DFT results

- Mn$_{5}$B$_{2}$Si (#140): vdW-DF calculated band gap 0.0 eV; vs experiment: band gap = 0 eV (metallic, no gap)
- Mo$_{2}$SSe$_{2}$Te (#156), uniaxial [0001] strain of -2.25%, laterally clamped: B3LYP calculated band gap 1.1 eV
- BC8 Ge, (110) in-plane biaxial strain of -1.5%: DFT (r2SCAN) calculated band gap 0.0 eV
- YGaAlN$_{3}$ (#44): DFT-PBEsol calculated band gap 1.3 eV